Within GGA-PBE, perovskite strontium cobaltite (-1.6% biaxial strain in the (001) plane) is found to have a volume per atom of 11.1 Å3/atom. As measured, unstrained SrCoO3 (Pm-3m) has a volume of 11.23 Å³/atom (diffraction).

Cu3Ge (copper germanide) in #187 was studied in MACE-MPA-0 (machine-learned potential), where its volume per atom equals 13.4 Å3/atom.

Ge1 Rb2 S3 in #12 was studied in PET-OMat-S (machine-learned potential), where its volume per atom equals 32.5 Å3/atom. As measured, it has a volume of 30.40 Å³/atom (296 K, diffraction).

S6 Sr2 W1 Zn1 in #225 was studied in PET-OMat-S (machine-learned potential), where its volume per atom equals 22.4 Å3/atom.

Ge1 S4 Si1 in #82 (-1% biaxial strain in the (001) plane) was studied in GGA-PBEsol, where its volume per atom equals 22.3 Å3/atom.

Within PET-OMat-S (machine-learned potential), WSi2 (tungsten disilicide) in #123 is found to have a volume per atom of 16.1 Å3/atom. Experiment gives WSi2 (I4/mmm) a volume of 13.48 Å³/atom (diffraction).

Within PW91, body-centered cubic niobium is found to have a volume per atom of 18.1 Å3/atom. In the lab, Nb (Im-3m) shows a volume of 18.07 Å³/atom (diffraction).

Within DFT-LDA, As2 In3 P1 in #44 is found to have a volume per atom of 26.7 Å3/atom.

Within MACE-MPA-0 (machine-learned potential), O6 Pb1 Sn2 Zr1 in #225 is found to have a volume per atom of 15.0 Å3/atom.

Sn3Si3P8 in P-6 (at 1 GPa) was studied in PET-OMat-S (machine-learned potential), where its volume per atom equals 25.1 Å3/atom.

Hf3ZrO8 in I-42m was studied in MACE-MPA-0 (machine-learned potential), where its volume per atom equals 11.4 Å3/atom.

Within r²SCAN, omega-phase titanium (at 2 GPa) is found to have a volume per atom of 16.7 Å3/atom. As measured, Ti (P63/mmc) at ambient pressure has a volume of 17.66 Å³/atom (diffraction).

Al3 Pt2 in #164 (at 15 GPa) was studied in r²SCAN, where its volume per atom equals 14.8 Å3/atom.

Within PBE+D3(BJ), Hg3 S2 Se1 in #5 (+2% biaxial strain in the (001) plane) is found to have a volume per atom of 25.3 Å3/atom.

ZnSnN2 (zinc tin nitride) in #187 was studied in PBE+D3(BJ), where its volume per atom equals 14.9 Å3/atom.

Cd5ZnSSe5 in Cm (+2.4% uniaxial strain along [010]) was studied in Stillinger-Weber (force field), where its volume per atom equals 26.6 Å3/atom.

L10 NiFe in P4/mmm was studied in EAM (force field), where its volume per atom equals 10.3 Å3/atom. As measured, it has a volume of 11.49 Å³/atom (diffraction).

shandite Co3Sn2S2 (spins ferromagnetic) was studied in GGA-PBEsol, where its volume per atom equals 15.0 Å3/atom. Experimentally, Co3Sn2S2 (R-3m) has a volume of 15.54 Å³/atom (diffraction).

Within PET-OMAD-S (machine-learned potential), Mg7 Sn1 in #187 is found to have a volume per atom of 22.3 Å3/atom.

Within GGA-PBEsol, Al2 C2 Ti3 V1 in #156 is found to have a volume per atom of 13.1 Å3/atom.

P7 Pd9 V5 in #38 was studied in GGA-PBE, where its volume per atom equals 14.2 Å3/atom.

InSbTe3 in Immm (at 4 GPa) was studied in MACE-MPA-0 (machine-learned potential), where its volume per atom equals 29.4 Å3/atom.

Ru3 Si2 Y1 in #191 (-1% biaxial strain in the (11-20) plane) was studied in MACE-MPA-0 (machine-learned potential), where its volume per atom equals 16.2 Å3/atom.

Within WC, orthorhombic lanthanum tantalate (+2.4% biaxial strain in the (001) plane) is found to have a volume per atom of 13.8 Å3/atom. Experimentally, unstrained LaTaO4 (Cmc21) has a volume of 13.70 Å³/atom (diffraction).

cubic CsPbF3 in Pm-3m was studied in GGA-PBEsol, where its volume per atom equals 22.2 Å3/atom. In experiments on CsPbF3 (Pm-3m), the volume is 22.12 Å³/atom (diffraction).

Within GGA-PBE, Al1 Bi1 Pd4 Y4 in #83 (-3% uniaxial strain along [100]) is found to have a volume per atom of 22.2 Å3/atom.

Within GGA-PBE, Y2PdNi2 in P4/mbm is found to have a volume per atom of 18.6 Å3/atom.

N3 Ta5 W1 in #8 (-3% biaxial strain in the (100) plane) was studied in r²SCAN, where its volume per atom equals 12.7 Å3/atom.

Sr2FeTaO6 in P4/mmm (+1.5% uniaxial strain along [100]) was studied in GGA-PBEsol, where its volume per atom equals 12.4 Å3/atom. In experiments on unstrained Sr2FeTaO6 (P21/c), the volume is 12.57 Å³/atom (diffraction).

Hf1 Si4 Ta2 Ti1 in #47 (at 10 GPa) was studied in MACE-MPA-0 (machine-learned potential), where its volume per atom equals 14.9 Å3/atom.

Ag6 Au1 In4 Pd1 in #8 was studied in GGA-PBEsol, where its volume per atom equals 18.0 Å3/atom.

Ge1 Ni2 Pd2 Si3 in #6 (+3% biaxial strain in the (001) plane) was studied in PET-OMat-S (machine-learned potential), where its volume per atom equals 14.4 Å3/atom.